Calculated properties

| Formula | Symmetry | Method | E_form [eV/atom] | lab value |
|---|---|---|---|---|
| orthorhombic SrZnSnSe4 | Ama2 | r²SCAN+rVV10 | -1.1 | - |
| monoclinic LaMoO4 | C2/c | r²SCAN0 | -2.9 | - |
| rhombohedral Mg2GaSbO6 | R3 | DFT (r2SCAN) | -2.3 | - |
| CrB-type CaSi | - | DFT (r2SCAN) | -0.6 | formation enthalpy = -99.2 kJ/mol (give or take 0.023, at 298 K, from vapour pressures by Knudsen effusion) |
| monoclinic Sc4TiN5 | C2/m | DFT (r2SCAN) | -2.1 | - |
| tetragonal CaMgSn2O6 | P4/mmm | DFT (r2SCAN) | -2.0 | - |
| orthorhombic GeH3Cl | Cmc21 | rev-vdW-DF2 | -0.2 | - |
| monoclinic Zn2HfO4 | C2/m | r²SCAN+rVV10 | -2.5 | - |